According to r²SCAN, VAs2 [C2/m] has a volume of 16.0 Å³ per atom.
At the r²SCAN level, SrPtP [#198] shows a volume of 21.8 Å³ per atom.
At the r²SCAN level, BiIn11Ge12O42 [#164] shows a volume of 10.6 Å³ per atom.
At the r²SCANh level, PtSi39 [#82] shows a volume of 20.0 Å³ per atom.
At the r²SCAN level, ScCuSn [#186] shows a volume of 19.1 Å³ per atom.
According to r²SCAN, ReCo3Si4 [#146] has a volume of 11.7 Å³ per atom.
According to PBE, KLa2Pa2As5 [#166] has a volume of 28.7 Å³ per atom.
According to PBE, B2 OsSi has a volume of 12.9 Å³ per atom. In the lab, OsSi (P213) shows a volume of 13.22 Å³/atom (diffraction).
At the r²SCAN level, LuPdAs [P-62m] shows a volume of 18.4 Å³ per atom.
According to r²SCAN, Tl2U2O7 [Imma] has a volume of 17.6 Å³ per atom.
According to PBE, PdIn [Pm-3m] has a volume of 18.1 Å³ per atom.
At the r²SCAN level, CaTaB4 [#191] shows a volume of 10.4 Å³ per atom.
At the r²SCAN level, NiOsIr2 [#123] shows a volume of 13.3 Å³ per atom.
According to r²SCAN, LaMgSn [#62] has a volume of 28.4 Å³ per atom.
At the PBE level, LaCu5 [#63] shows a volume of 16.3 Å³ per atom.
According to r²SCAN, TmBiS3 [#148] has a volume of 25.8 Å³ per atom.
According to r²SCAN, IrPt3Al4H [#146] (spin polarisation off) has a volume of 13.2 Å³ per atom.
At the r²SCAN+rVV10 level, MgZnO2 [#152] shows a volume of 9.4 Å³ per atom.
According to r²SCAN, SrLaAl4 [Imm2] has a volume of 24.6 Å³ per atom.
At the r²SCAN+rVV10 level, CsZnP [P63/mmc] shows a volume of 27.7 Å³ per atom.
According to r²SCAN+rVV10, Hf2AsTe2 [R3m] has a volume of 26.4 Å³ per atom.
At the HSE06+D3 level, TaOI2 [#12] shows a volume of 25.6 Å³ per atom. As measured, it has a volume of 26.61 Å³/atom (293 K, diffraction).
According to r²SCAN, TaSbO5 [#9] has a volume of 11.8 Å³ per atom.
At the r²SCAN level, BaRu2SiAs [I4mm] shows a volume of 20.8 Å³ per atom.
According to r²SCAN+rVV10, Rb2TiF6 [#164] has a volume of 15.5 Å³ per atom.
At the r²SCAN level, Mo3Ir [#223] shows a volume of 15.3 Å³ per atom.
At the r²SCAN level, YZr2W3Re3 [#164] shows a volume of 18.4 Å³ per atom.
According to r²SCAN, Li3Zn2SbO6 [#12] has a volume of 9.6 Å³ per atom.
According to r²SCAN, La2ZnTiO6 [#225] has a volume of 12.1 Å³ per atom. Experimentally, La2ZnTiO6 (P21/c) has a volume of 12.33 Å³/atom (diffraction).
According to r²SCAN+rVV10, Gd2CI2 [#164] has a volume of 27.7 Å³ per atom.
According to r²SCAN, FeNiSi [Pnma] (no spin) has a volume of 10.5 Å³ per atom.
At the rev-vdW-DF2 level, Ti2CCl2 [#166] shows a volume of 15.4 Å³ per atom.